Calculated properties

| compound | symmetry | system | method | volume [Å³ per atom] | measured |
|---|---|---|---|---|---|
| hcp Pd | P63/mmc | started as hcp | EAM (force field) | 14.7 | Pd (Fm-3m): volume = 14.75 Å³/atom (diffraction) |
| PbSnPAs | No. 160 | - | PET-MAD-S 1.6+D3(BJ) (machine-learned potential) | 32.8 | - |
| GaBP2 | No. 160 | - | DFT-LDA | 15.4 | - |
| Ni3ZnB | Pm-3m | - | DFT-LDA | 10.4 | - |
| LuBiAl2O6 | No. 123 | under 5 GPa | MACE-MPA-0+D3(BJ) (machine-learned potential) | 10.0 | - |
| hexagonal Mo5Si3 | - | - | r²SCAN | 14.4 | Mo5Si3 (I4/mcm): volume = 14.17 Å³/atom (diffraction) |
| Sr5Co2Cr3O14 | No. 1 | - | PBE+U | 13.4 | - |
| FeNi | No. 166 | - | GGA-PBEsol | 10.8 | FeNi (P4/mmm): volume = 11.49 Å³/atom (diffraction) |